Simulation summary

As measured, unstrained GaN (hexagonal, P63mc) has a band gap of 3.4 eV. Calculations on alpha-GaN (ε_biax = +1% in the (10-10) plane) with r2SCAN yield a theoretical band gap of 2.18 eV.
With HSE12, we obtain for ZnCd2Al3Bi3Se3 (No. 8) a theoretical band gap of 0.55 eV.
Calculations on IrRuPt2O8 (No. 71) with HSE06 (remark: doubtful: the cells may be in different spin or electronic states, so their differences needn't come from the stated change) yield a theoretical band gap of 0.92 eV.
With HSE06, we obtain for KNaTeBr4Cl2 (No. 5) a theoretical band gap of 3.43 eV.
Calculations on cubic perovskite SrSiO3 (+3% uniaxial deformation along [110]) with LC-ωPBE yield a theoretical band gap of 10.15 eV.
Experiment gives GeSe2 (amorphous) an optical gap of 2.1 eV (298 K). Calculations on cristobalite-like GeSe2 (No. 122) with r2SCAN0 yield a theoretical band gap of 3.10 eV.
In the lab, unstrained K (Im-3m) shows a band gap of 0 eV (a metal, no gap). With HSE06, we obtain for bcc K (ε_biax = +2% in the (001) plane) a theoretical band gap of 0.00 eV.
With HSE06+D3(BJ), we obtain for PtGe3S4Se2Te2 (No. 1) a theoretical band gap of 0.66 eV.
With TASK, we obtain for CaO2 (No. 15) (under biaxial strain of -4.5% in the (001) plane, other dimensions fixed) a theoretical band gap of 4.19 eV.
Calculations on Ta3MoV2C6 (No. 99) with HSE06 yield a theoretical band gap of 0.00 eV.
With BLYP, we obtain for ScRhGa5 (No. 123) a theoretical band gap of 0.00 eV.
With r2SCAN+D3(BJ), we obtain for SnTa2S4Se2 (No. 12) a theoretical band gap of 0.00 eV.
With WC, we obtain for Fe6AlGaSi4 (I4/mmm) a theoretical band gap of 0.00 eV.
Calculations on Sn2CdO2Cl2 (No. 12) with rVV10 yield a theoretical band gap of 1.95 eV.
With GW (G₀W₀@r2SCAN), we obtain for BeCu2SnS4 (No. 82) a theoretical band gap of 1.39 eV.
With WC, we obtain for Ni2AuZn3 (No. 123) (with the lattice vectors of Ni2AuCu3) a theoretical band gap of 0.00 eV.